WSSe (P3̄m1, #164), +1.2% uniaxial strain parallel to [11̄00] by PET-MAD-S 1.6+D3(BJ) (machine-learned potential) (remark: without LO-TO splitting) -> highest-frequency Γ mode without LO–TO splitting 416 1/cm; vs expt.: WSSe (Janus 2H-type monolayer, P3m1): highest zone-centre phonon 423 cm⁻¹ (monolayer, 10 K, Raman)
Cd4ZnO5 (I4/m) by MACE-MPA-0 (machine-learned potential) (remark: without LO-TO splitting) -> highest-frequency Γ mode without LO–TO splitting 404 1/cm
rock-salt PbTe (Fm-3m) by PBE (remark: without LO-TO splitting) -> highest-frequency Γ mode without LO–TO splitting 27 1/cm; vs expt.: highest zone-centre phonon 18 cm⁻¹ (rock salt, 5 K, optical spectroscopy)
Pb₃S₂Se (P3̄m1, #164) by PBEsol (remark: without LO-TO splitting) -> highest-frequency Γ mode without LO–TO splitting 229 1/cm